| Formula | Space group | System | Method | Remark | Result | measured |
|---|---|---|---|---|---|---|
| Ti3C2Sn | P63/mmc | on the lattice of Ti3C2Ge | DFT (r2SCAN) | - | mean distance to the nearest neighbour 2.207 Å; mean distance from the Sn site to its 12 nearest neighbours 2.959 Å | - |
| tetragonal ZnCdPbO₃ | P4mm, #99 | - | DFT (r2SCAN) | - | density of states within about 0.4 eV of the Fermi level 0.044 states/eV per atom | - |
| orthorhombic ordered Ga₀.₅Al₀.₅Sb₀.₂₅P₀.₂₅As₀.₅ | Aem2, #39 | -1.5% isotropic strain within the (010) plane | DFT (PBEsol) | - | calculated band gap 0.51 eV | - |
| tetragonal ordered BaZr₀.₅Ti₀.₅O₃ | P4mm, #99 | -3% isotropic strain within the (001) plane | B3LYP | - | calculated band gap 4.51 eV | unstrained BaZr0.5Ti0.5O3 (alloy, Pm-3m): band gap 3.3 eV (diffuse reflectance) |
| cristobalite-type boron phosphate | - | uniaxially strained by +1% along [100] | DFT (r2SCAN) | - | lattice constant c 6.636 Å; density 2.754 g/cm³; mean distance to the nearest neighbour 1.474 Å; mean transverse strain -0.006 % | unstrained BPO4 (I-4): density 2.81 g/cm³; unstrained BPO4 (low-cristobalite type, I-4): a = 4.345, c = 6.641 Å (298 K, powder XRD) |
| monoclinic SnGe₅Se₂Te₄ | Cm, #8 | uniaxially strained by -2% along [001] | DFT (PBE) | - | energy relative to the unstrained cell 3.104 meV/atom; uniaxial stress, positive in tension -1.871 GPa | - |
| ScAsSe2Te | - | sheet | PW91 | doubtful | ionization potential 4.66 eV | - |
| trigonal ordered Mg₀.₅Cd₀.₅ | P3m1, #156 | - | MS2 | doubtful: the k-mesh, or the interpolation on it, may be too coarse | density of states within about 0.2 eV of the Fermi level 0.378 states/eV per atom | - |